Compound; Space group; experiment; Theory; Remark; E_f [eV atom⁻¹]
AgZnGaAl2; No. 107; -; SCAN; doubtful: it includes the strain energy of another functional's geometry; 0.10
SiO2; No. 9; formation enthalpy -907.4 kJ/mol (298.15 K, assessed thermochemical data); RPA@r2SCAN; -; -3.04
ordered In0.5Al0.5P0.25As0.75; No. 115; -; PET-OMAD-S (machine-learned potential); -; -0.31
Zn2LaCu; No. 216; -; MACE-MPA-0 (machine-learned potential); -; -0.21
Ga2AlSb2As; No. 44; -; HSE06; doubtful: it includes the strain energy of another functional's geometry; -0.34
WSn3S6Te2; No. 156; -; PBEsol; doubtful: it includes the strain energy of another functional's geometry; -0.13
Nb2CSi; Pmm2; -; r2SCAN; -; -0.21
HfZrMoAu; No. 99; -; vdW-DF3-opt1; -; -0.39
TaPt; No. 51; -; PBEsol; -; -0.65
HfZrSnC; No. 186; -; SOGGA; -; -0.90
quaternary Heusler CrFeCoGa; F-43m; -; r2SCAN; doubtful: the cells may be in different spin or electronic states, so their differences needn't come from the stated change; 0.02
Ca2IrNiO6; No. 87; -; PBEsol; -; -1.70
CaSiN2; No. 122; -; PBEsol; -; -1.39
ordered Ba2Si0.5Ge0.5S2Se2; No. 6; -; r2SCAN; -; -1.76
ordered Sn0.25Ge0.75Te; No. 221; -; LDA; -; -0.10
LaCO3F; P-62m; -; LDA; doubtful: it includes the strain energy of another functional's geometry; -3.02
Ga2AlP2Sb; No. 119; -; PBEsol+D3(BJ); -; -0.26
Ca3MgAg2; P4/mmm; -; r2SCAN+SOC; -; -0.21
LaTaGe; No. 129; -; PET-OMat-S (machine-learned potential); -; -0.50
La3SnO; No. 221; -; r2SCAN; -; -1.71
NaCuS; P4/nmm; -; HSE06; -; -0.77
TiCu2; No. 63; -; OFR2; doubtful: it includes the strain energy of another functional's geometry; -0.11
CuAuIn2Te4; No. 82; -; SevenNet-0 (machine-learned potential); -; -0.29
KYIn2I2Cl4; No. 1; -; BEEF-vdW; -; -1.66